Computed values

Co4MoNi2Ta in Amm2, no. 38 was studied in PET-OMat-S (machine-learned potential), where its shear modulus (Hill average) equals 109.8 GPa, its Young's modulus (Hill average) equals 284.0 GPa, its Poisson's ratio (Hill average) equals 0.293, its longitudinal speed of sound in a polycrystal equals 5.822 km/s, its transverse speed of sound in a polycrystal equals 3.152 km/s and its elastic Debye temperature equals 459.6 K. Within PET-OMat-S (machine-learned potential), Fe4N in Pm-3m, no. 221 is found to have a shear modulus (Hill average) of 34.09 GPa, a Young's modulus (Hill average) of 93.77 GPa, an elastic constant C11 of 196.3 GPa, an elastic constant C12 of 90.22 GPa, an elastic constant C44 of 25.16 GPa and a Poisson's ratio (Hill average) of 0.376. Experimentally, it has a Young's modulus of 159 GPa (powder, nanoindentation).